Simulation summary

Ti$_{2}$Co$_{3}$Sn$_{2}$ in R3m, #160, $\mathrm{Al_{Co}}$ (site 2 of 3), site fraction 1/12
functional: DFT (r2SCAN)
density of states within about 0.4 eV of the Fermi level: 0.269 states/eV per atom
spin polarisation near the Fermi level: 42.30 %
net spin moment of the cell: 8 μB
largest spin moment on one atom: 1.487 μB

WCr$_{5}$ in P$\bar{1}$, #2
functional: DFT (r2SCAN)
density of states within about 0.4 eV of the Fermi level: 0.664 states/eV per atom
shear modulus (Hill average): 134.4 GPa
Young's modulus (Hill average): 347.9 GPa
Poisson's ratio (Hill average): 0.294
longitudinal speed of sound in a polycrystal: 6.758 km/s
transverse speed of sound in a polycrystal: 3.651 km/s

NaCl-type ScSe
functional: AM05
density of states within about 0.4 eV of the Fermi level: 0.641 states/eV per atom

CaI2 in R-3m, Te substituting for I, 1 in 24
functional: rVV10
net spin moment of the cell: 1 μB

VRe$_{2}$O$_{8}$ in P$\bar{3}$m1, #164
functional: r²SCAN+rVV10
volume: 14.9 Å³/atom

SrRuCoO$_{6}$ in P312, #149, neutral $\mathrm{Sr_{i}}$, 27-atom supercell, referenced to the pure elements
functional: AM05
remark: doubtful: it includes the strain energy of another functional's geometry
formation energy: -3.31 eV

diamond cubic Si in Fd-3m, Te substituting for Si, 1 in 54
functional: DFT-LDA
largest spin moment on one atom: 0.000 μB

SrCaPtAl in R3m, #160, (11$\bar{2}$0) surface plane, thickness t = 10.8 Å
functional: hybrid DFT (HSE06)
calculated band gap: 0.00 eV

Co$_{2}$Ge in Pnma, #62, (100) surface plane, thickness t = 4.9 Å
functional: DFT (r2SCAN)
work function: 4.35 eV

V5Si3 in I4/mcm, (101) surface, 6.3 Å film
functional: hybrid DFT (HSE06)
remark: doubtful: it includes the strain energy of another functional's geometry
surface energy: 2.55 J/m2

MnRh2Sb in I4/mmm
functional: r²SCAN+rVV10
density of states within about 0.2 eV of the Fermi level: 0.332 states/eV per atom
mean Fermi velocity: 6.614 10⁵ m/s
spin polarisation near the Fermi level: 8.99 %
largest spin moment on one atom: 4.053 μB

γ′-Ni$_{3}$Al, $\mathrm{Cu_{Al}}$, site fraction 1/8
functional: r²SCAN+rVV10
substitution energy: 2.11 eV

HfTi$_{2}$Te$_{6}$ in P$\bar{3}$1m, #162, freestanding sheet, 2 layers thick
functional: HISS
work function: 4.80 eV

SrTiO$_{3}$ in P2$_{1}$/m, #11, (100) surface plane, thickness t = 21.5 Å
functional: LDA+U
remark: doubtful: it includes the strain energy of another functional's geometry
surface energy: 1.03 J/m2

CdI2-type TiTe$_{2}$
functional: rev-vdW-DF2
volume: 26.5 Å³/atom
experiment: volume = 26.76 Å³/atom (diffraction)

IrCoZn$_{6}$ in Pmm2, #25
functional: DFT (r2SCAN)
volume: 13.1 Å³/atom

Au$_{2}$In in I4/mcm, #140, (101) surface plane, thickness t = 11.4 Å
functional: GAM
density of states within about 0.2 eV of the Fermi level: 0.391 states/eV per atom

GeI$_{2}$ in P6$_{3}$mc, #186
functional: hybrid DFT (HSE06)
mean electron effective mass: 0.30 m_e

Mg$_{2}$Cd$_{3}$S$_{4}$Se in Imm2, #44, (010) surface plane, thickness t = 8.2 Å
functional: r²SCAN+rVV10
electron affinity: 3.81 eV

SnGe in Cm, P substituting for Ge (next to 2 Ge and 2 Sn), 1 in 18
functional: PBEsol+D3(BJ)
remark: doubtful: it includes the strain energy of another functional's geometry
substitution energy: 0.42 eV

CaRh$_{2}$GeP in I4mm, #107
functional: hybrid DFT (HSE06)
density of states within about 0.2 eV of the Fermi level: 0.325 states/eV per atom

NiCu$_{2}$Zn$_{3}$ in P$\bar{3}$m1, #164
functional: PET-OMat-S (machine-learned potential)
bulk modulus: 123 GPa

chalcopyrite AgAlTe$_{2}$
functional: HSE12
calculated widest gap near the Fermi level: 2.408 eV
calculated gap between filled and empty levels: 2.408 eV
experiment: band gap = 2.35 eV

Ta$_{5}$W$_{4}$Ru in P4/mmm, #123
functional: DFT (r2SCAN)
lattice constant a: 3.206 Å
lattice constant c: 16.14 Å
density: 17.43 g/cm³
mean distance to the nearest neighbour: 2.778 Å
shortest distance between two atoms: 2.768 Å